According to r2SCAN, anhydrite (calcium sulfate) (-1.6% uniaxial strain along [100]) has a computed direct band gap of 7.479 eV.

According to LDA, Y<sub>2</sub>ScInN<sub>4</sub> in R3m (-4.5% biaxial strain in the (0001) plane) has a computed direct band gap of 0.991 eV.

At the PBE0@PBE level, BaAlBO<sub>3</sub>F<sub>2</sub> in P-62c (-0.5% biaxial strain in the (0001) plane) shows a computed direct band gap of 9.204 eV. As measured, unstrained BaAlBO3F2 (P-62c) has an optical gap of 7.52 eV (UV absorption edge).

According to GW (G₀W₀@PBE), anatase-type ZrO2 in I41/amd has a computed direct band gap of 5.852 eV. When ZrO2 (monoclinic, P21/c) is measured, the smallest direct gap is 5.3 eV (electron energy loss spectroscopy).

According to GW (G₀W₀@PBE), AgCu<sub>3</sub>O<sub>2</sub> in R-3m (at 8 GPa) (remark: doubtful: the step to a band edge, which was taken from another method's bands, may not hold here) has a computed direct band gap of 1.303 eV.

At the GW (G₀W₀@PBE) level, ordered Ga<sub>0.75</sub>In<sub>0.25</sub>N in P3m1 shows a computed direct band gap of 1.508 eV. In the lab, Ga0.75In0.25N (alloy, wurtzite, P63mc) shows a band gap of 2.71 eV (film, spectroscopic ellipsometry).

According to HSEsol, ordered In<sub>0.75</sub>Ga<sub>0.25</sub>P in P-43m (on the lattice of In3GaAs4) has a computed direct band gap of 0.574 eV. As measured, In0.75Ga0.25P (P63mc) has a band gap of 1.6 eV (nanostructure, 10 K, photoluminescence assigned to band-to-band emission).

At the HSEsol level, GeZnSSe in P-6m2 (remark: doubtful: the step to a band edge, which was taken from another method's bands, may not hold here) shows a computed direct band gap of 0.986 eV.

At the PW91 level, Ge<sub>2</sub>HfSnO<sub>6</sub> in P4/mmm shows a computed direct band gap of 1.622 eV.

According to PBE, ordered HfS<sub>1.25</sub>Se<sub>0.75</sub> in Cm has a computed direct band gap of 0.320 eV.

According to PBEsol, lanthanum tantalate in P2/c (on the lattice of YTaO4) has a computed direct band gap of 4.204 eV.

At the HSE06 level, a sheet of tin diselenide shows a computed direct band gap of 1.864 eV.

At the r2SCAN+rVV10 level, Ga3AlP4 in R3m shows a computed direct band gap of 2.010 eV.

At the r2SCAN+D3(BJ) level, cubic antiperovskite Ba<sub>3</sub>NAs (+0.5% uniaxial strain along [111]) (remark: doubtful: the gap is so narrow that the bands may be crossed or inverted) shows a computed direct band gap of 0.076 eV.

According to PBEsol+U, BST50 in P4/mmm has a computed direct band gap of 2.587 eV. Measurements on BaSrTi2O6 (alloy, Pm-3m) find a smallest direct gap of 3.96 eV (film, optical transmittance).

According to HSE06@PBE, K<sub>2</sub>AgSbCl<sub>6</sub> in Fm-3m has a computed direct band gap of 3.339 eV.

At the GW (G₀W₀@PBE) level, BaTiO3 in Amm2 (-1.5% biaxial strain in the (010) plane) shows a computed direct band gap of 4.431 eV. Measurements on unstrained BaTiO3 (tetragonal, P4mm) find a smallest direct gap of 3.05 eV (single crystal, 298 K, from k^2 extrapolation, optical absorption edge).

According to PBE0@PBE, BiSbSeTe2 in R3m has a computed direct band gap of 0.390 eV.

At the PBE level, silver phosphate in C2/c shows a computed direct band gap of 0.924 eV.

According to PBEsol, CeNiSn in P6<sub>3</sub>/mmc (at 0.5 GPa) (remark: doubtful: the gap is so narrow that the bands may be crossed or inverted) has a computed direct band gap of 0.143 eV.

At the HSE06@PBE level, Ga<sub>2</sub>Al<sub>2</sub>PAs<sub>3</sub> in Cm (-1% uniaxial strain along [100]) shows a computed direct band gap of 1.754 eV.

According to HSE06@PBE, ordered BeTe<sub>0.25</sub>Se<sub>0.75</sub> in P-43m has a computed direct band gap of 2.795 eV.

At the GW (G₀W₀@PBE) level, 1T-SnSSe shows a computed direct band gap of 1.896 eV.

According to HSE06@PBE, LiInSe2 in I4/mcm has a computed direct band gap of 2.122 eV. When LiInSe2 (Pna21) is measured, the band gap is 2.83 eV (300 K, UV-vis-NIR transmission).